Simulation summary

compound	symmetry	system	functional	result	expt.
silver gold chloride AgAuCl$_{4}$	C2/c	+2% (001) biaxial strain	HSE06+D3(BJ)	atomic volume 24 Å³ per atom	unstrained AgAuCl4 (C2/c): volume = 24.88 Å³/atom (diffraction)
zirconium titanium tin antimonide Zr$_{2}$Ti$_{2}$SnSb	I4mm	-	DFT-PBEsol	E$_{f}$ -0.6 eV atom⁻¹	-